Computed values

trigonal Hg₂MgZnS₄ (No. 156), 1:1 superlattice by PET-OMat-S (machine-learned potential) -> V/N 24.2 Å^3/atom
TaS₂, two-dimensional structure, 2L, θ = 180°, S atop S by r2SCAN+D3(BJ) -> electronic DOS in a window of about ±0.2 eV centered on the Fermi energy 0.508 states/eV per atom, interlayer binding energy of the bilayer 0.310 J/m2
trigonal Zr₂S₂SeTe (No. 156) by rSCAN (remark: doubtful) -> electronic DOS in a window of about ±0.4 eV centered on the Fermi energy 0.159 states/eV per atom
rhombohedral Na₂TaNbO₆ (No. 146) by DFT-PBEsol -> effective mass of electrons 0.61 mₑ
triclinic Ge₂SnSiO₈ (No. 1), 2:2 superlattice by DFT-PBEsol -> effective mass of electrons 0.53 mₑ
monoclinic Rb₂Li₂SeS (No. 11), 2:2 superlattice by DFT-PBEsol -> E_f -1.21 eV atom⁻¹
orthorhombic SrSeS (No. 67), 2:2 superlattice by DFT (r2SCAN) -> mean shortest distance from Se to any other atom 2.428 Å
rhombohedral Cs₂CdPbBr₃Cl₃ (No. 166), 2:2 superlattice by PET-OMAD-S (machine-learned potential) -> V/N 33.9 Å^3/atom
tetragonal SrO₂ (No. 139) by DFT-PBEsol -> V/N 13.6 Å^3/atom [measured: volume 13.76 Å³/atom (diffraction)]
tetragonal SbTe₄ (No. 124) by DFT-PBE -> electronic DOS in a window of about ±0.4 eV centered on the Fermi energy 0.382 states/eV per atom
CdCl₂, two-dimensional structure, double layer, interlayer rotation 180°, Cl at the Cd top site by PBE+D3(BJ) -> a-axis lattice constant 3.847 Å, average nearest-neighbor distance 2.657 Å, thickness between the outermost atoms 8.830 Å, center-to-center interlayer distance 5.910 Å
PbTl₂GeTe₂, two-dimensional structure by DFT (LDA) (remark: doubtful) -> work function 5.47 eV
BiSbSeTe₂, two-dimensional structure, double layer, interlayer rotation 180°, Te at the Bi top site by PBE+D3 -> theoretical band gap 0.38 eV
ZrSeTe, two-dimensional structure, parallel-stacked bilayer, Te on top of Se by DFT (r2SCAN) (remark: doubtful) -> electron affinity 5.23 eV
RbLaHfZrO6 (Cm), 1 + 1 superlattice by DFT-PBE -> theoretical band gap 3.22 eV
trigonal Cs₂PtC₂ (No. 164) by DFT (r2SCAN) -> a-axis lattice constant 5.703 Å, unit-cell edge length c 5.213 Å, density ρ 5.485 g/cm^3, average nearest-neighbor distance 2.236 Å, avg. distance from Cs to its 9 NNs 3.560 Å [measured: a = 5.63, c = 5.229 Å (diffraction)]
tetragonal Pb₂HfZrO₆ (No. 99), 1:1 superlattice by DFT-PBEsol -> E_f -2.61 eV atom⁻¹
MoSeTe, two-dimensional structure, parallel-stacked bilayer, Te on top of Se by PBE+D3(BJ) -> a-axis lattice constant 3.389 Å, average nearest-neighbor distance 2.599 Å, thickness between the outermost atoms 10.79 Å, center-to-center interlayer distance 7.290 Å
monoclinic Co₂PtCu (No. 10) by SevenNet-l3i5 (machine-learned potential) -> E_f -0.01 eV atom⁻¹
trigonal In₂Ga₄AsPSb₄ (No. 156), 1:1 superlattice by PET-MAD-S 1.6 (machine-learned potential) -> Voigt–Reuss–Hill shear modulus 29.81 GPa, polycrystalline Young's modulus (Hill) 75.16 GPa, C11 97.67 GPa, C12 33.16 GPa, C13 25.77 GPa, C33 106.8 GPa
BiSbSe₂Te, two-dimensional structure, parallel-stacked bilayer, Se on top of Bi by DFT (LDA) -> electron affinity 4.82 eV
Sr2Ca2As2O (I4/mmm), 1 + 1 superlattice by DFT (r2SCAN) -> density ρ 3.875 g/cm^3, average nearest-neighbor distance 2.637 Å, a-axis lattice constant 4.805 Å, unit-cell edge length c 15.63 Å, avg. distance from Sr to its 2 NNs 2.403 Å, avg. distance from Ca to its 2 NNs 2.812 Å
orthorhombic PtCd₂Zn (No. 25) by DFT (r2SCAN) -> E_f -0.21 eV atom⁻¹
trigonal NbMoCr₂Al₂C₂ (No. 156), 1:1 superlattice by DFT (LDA) -> electronic DOS in a window of about ±0.4 eV centered on the Fermi energy 0.664 states/eV per atom